When HgCr2S4 (space group I41/amd) is calculated with PBEsol, the largest spin moment on one atom is 2.658 μB. Measurements on HgCr2S4 (Fd-3m) find an ordered moment of 2.7 μB (for Cr, 1.5 K, neutron powder diffraction).
When a neutral Mg vacancy (V_Mg) (site 1 of 3) in Mg3PAs (space group Pmm2) (supercell size: 30 atoms) is calculated with r²SCAN, the largest spin moment on one atom is 0.213 μB.
When a (111) slab of CeB6 (space group Pm-3m) (7.1 Å thick) is calculated with r²SCAN, the largest spin moment on one atom is 0.893 μB.
When NiZrF6 (space group Fm-3m) is calculated with PBE, the largest spin moment on one atom is 1.696 μB.
We ran r²SCAN on the (001) surface of CoTa2O6 (space group P42/mnm) (4.5 Å film) and found that its largest spin moment on one atom is 2.687 μB.
When B2 FeCo (space group Pm-3m) is calculated with LDA, the largest spin moment on one atom is 2.889 μB. In experiments on FeCo (Pm-3m), the ordered moment is 2.9 μB (for Fe, ordered alloy, neutron diffraction and magnetometer).
We ran LDA on a nanosheet of ZnCo3Br8 and found that its largest spin moment on one atom is 2.358 μB.
When a nanosheet of MnBi2Te4 (space group R-3m) (2-layer stack) is calculated with PBEsol, the largest spin moment on one atom is 4.285 μB.
When a (110) thin film of CuZnO2 (t_film ≈ 8 Å, surface ∥ parent {110}_tet, Pb replacing the outermost Cu) is calculated with r²SCAN, the largest spin moment on one atom is 0.519 μB.
We ran PBEsol on the (101) surface of PaBr4 (space group I41/amd) (11.8 Å film) and found that its largest spin moment on one atom is 0.880 μB.
We ran PBEsol on HfTi2VO8 (space group Pm) and found that its largest spin moment on one atom is 0.867 μB.
When I at the Se position (I_Se) (site 1 of 3) in Rb2GeSe3 (space group C2/m) (16.7% I doping) is calculated with r²SCAN, the largest spin moment on one atom is 0.211 μB.
When a (001) slab of hübnerite (MnWO4) (10.0 Å thick) is calculated with PBEsol, the largest spin moment on one atom is 4.355 μB.
When a nanosheet of GeCrTe3 is calculated with PBE, the largest spin moment on one atom is 3.053 μB.
We ran PBE on a neutral S vacancy (site 2 of 4) in Hf3ZrS8 (space group P-3m1) (36-atom cell) and found that its largest spin moment on one atom is 0.000 μB.
When MoPO5 (space group P4/n) is calculated with r²SCAN, the largest spin moment on one atom is 0.872 μB.
When Sc at the Hf position (Sc_Hf) in scheelite-type HfGeO4 (1 of 4 replaced) is calculated with PBE, the largest spin moment on one atom is 0.073 μB.
When NiClI (space group R3m) is calculated with HSE03, the largest spin moment on one atom is 1.537 μB.
When Ti2MnOs (space group Fm-3m) is calculated with PBE, the largest spin moment on one atom is 0.814 μB.
When a neutral W vacancy (site 2 of 3) in W3MoO12 (space group P4) (32-atom cell) is calculated with PBEsol, the largest spin moment on one atom is 0.891 μB.
When a sheet of CrPtSe4 is calculated with PBE, the largest spin moment on one atom is 2.533 μB.
When a (001) slab of EuS (space group Fm-3m) (5.7 Å thick) is calculated with PBE, the largest spin moment on one atom is 6.793 μB.
We ran LDA on rhombohedral FeF3 (space group R-3c) (remark: not the ground state) and found that its largest spin moment on one atom is 4.329 μB. As measured, it has an ordered moment of 4.45 μB (rhombohedral, for Fe, neutron diffraction).
When Sr2RuHfO6 (space group I4/m) is calculated with r²SCAN, the largest spin moment on one atom is 1.450 μB.
We ran PBEsol on CdCl2-type CoCl2 (space group R-3m) and found that its largest spin moment on one atom is 2.530 μB. In experiments on CoCl2 (R-3m), the ordered moment is 3.1 μB (rhombohedral, for Co, neutron diffraction).
When a (11-20) slab of O3-KCrS2 (5.4 Å thick) is calculated with PBE, the largest spin moment on one atom is 3.093 μB.
We ran HSE06 on a nanosheet of TiGaCl6 (space group R3) (1L) and found that its largest spin moment on one atom is 0.808 μB.
When the (11-20) surface of MnHgSeTe (space group P3m1) (8.8 Å film) is calculated with rev-vdW-DF2 (remark: not the ground state), the largest spin moment on one atom is 4.224 μB.
When the (101) surface of BaCo2As2 (space group I4/mmm) (11.0 Å film) is calculated with PBEsol (remark: doubtful), the largest spin moment on one atom is 0.028 μB.
We ran r²SCAN on Ti2TaVO8 (space group P1) and found that its largest spin moment on one atom is 1.434 μB.
When ScCoRh (space group Imma) is calculated with PBE (remark: doubtful), the largest spin moment on one atom is 0.776 μB.
When a neutral Mg-on-Te antisite in MgHgSeTe (space group R3m) (28-atom cell) is calculated with PBEsol, the largest spin moment on one atom is 0.004 μB.